Calculated properties

Ge5Si3 (space group P3m1), pressure: 2 GPa / GW (G0W0@PBEsol) / calculated direct gap E_g,dir: 0.985 eV
AlCu2Co (space group R-3m) / EAM (force field) / lowest zone-center optical phonon frequency (negative if imaginary): 69.82 cm^-1
SnZn3Zr4O12 (space group Im-3) / DFT-PBEsol (remark: doubtful) / electron effective mass m*: 0.86 m0
MoWSi4 (space group C2/m) / DFT-PBE / density of states within about 0.2 eV of the Fermi energy: 0.085 states/eV per atom
CdAs2O6 (space group P-31m) / WC / electron effective mass m*: 0.24 m0
cubic KBH4 (space group F-43m) / HSE06@PBE / calculated direct gap E_g,dir: 7.694 eV
Sc2CrRh5B2 (space group P4/mbm) / DFT-PBE / average volume per atom: 13.4 Å^3/atom [lab value: volume = 13.33 Å³/atom (diffraction)]
Zn2Mg3O5 (space group I4/mmm) / PBEsol+U / average volume per atom: 9.2 Å^3/atom
Co4MoTi (space group P-6m2) / DFT-PBE / a-axis length: 4.710 Å / lattice constant c: 7.595 Å / calculated density: 8.640 g/cm^3 / mean NN distance: 2.440 Å / minimum distance from Mo to its nearest neighbors: 2.680 Å / maximum distance from Mo to its first-shell neighbors: 2.896 Å
CoCu (space group P-6m2), +1.6% biaxial strain in the (10-10) plane, other dimensions held / WC / net magnetization: 0.81 Bohr magnetons per atom
La2Li2Si3O10 (space group I4/mmm) / DFT-PBEsol (remark: without LO-TO splitting) / maximum zone-center phonon frequency (no LO-TO splitting): 1070 cm^-1
AuCsSe (space group Cmcm) / DFT-PBEsol / average volume per atom: 35.4 Å^3/atom [lab value: volume = 35.34 Å³/atom (diffraction)]
VZr11O24 (space group Pmm2), +2% (001) biaxial strain / DFT-PBE (remark: doubtful: the gap is so narrow that the bands may be inverted) / electron effective mass m*: 2.94 m0
VBa3O5 (space group I4/mcm) / DFT-PBE / largest single-site spin moment (m_max): 0.653 Bohr magnetons
CSi2O6 (space group C2) / HSE06@PBE / calculated direct gap E_g,dir: 8.104 eV
Co6WTa (space group P-6m2) / SevenNet-l3i5 (machine-learned potential) / average volume per atom: 11.8 Å^3/atom
ScLaSi2O7 (space group C2) / DFT-PBEsol / calculated density: 4.186 g/cm^3 / mean NN distance: 1.738 Å / a-axis length: 6.916 Å / length of lattice vector b: 8.779 Å / lattice constant c: 4.674 Å / interaxial angle β in the conventional cell: 100.3 deg
ilmenite-type MnGeO3, pressure: 20 GPa / DFT-PBEsol / net magnetization: 0.00 Bohr magnetons per atom
MgSrI4 (space group R-3m) / rev-vdW-DF2 / calculated density: 4.488 g/cm^3 / mean NN distance: 2.995 Å / a-axis length: 5.983 Å / lattice constant c: 22.18 Å / average nearest-neighbor distance at the 2-coordinate Sr site: 3.214 Å
Ge6Sn2Se7Te (space group Pm) / DFT-r2SCAN (remark: doubtful: it includes the strain energy of another functional's geometry) / heat of formation: -0.19 eV per atom
Rb3NaH4 (space group Pmmm), +0.5% [010] uniaxial strain / DFT-PBE / a-axis length: 4.011 Å / length of lattice vector b: 5.867 Å / lattice constant c: 8.226 Å / calculated density: 2.431 g/cm^3 / mean NN distance: 2.786 Å / minimum distance from Rb to its nearest neighbors: 2.804 Å
SnPbCs2I6 (space group Pmc2_1) / DFT (LDA) / Voigt–Reuss–Hill shear modulus: 8.30 GPa / VRH Young's modulus: 21.63 GPa / ν_VRH: 0.304 / longitudinal sound speed in the polycrystalline material: 2.311 km/s / isotropic aggregate V_S: 1.227 km/s
AlInAsSb (space group Pmm2), +1% (001) biaxial strain / DFT-PBEsol / average volume per atom: 29.5 Å^3/atom
SiS2 (space group P6_3/mmc) / PET-MAD-S 1.6 (machine-learned potential) (remark: doubtful: it includes the strain energy of another functional's geometry) / structural energy difference relative to the Ibam form: 631.0 meV atom⁻¹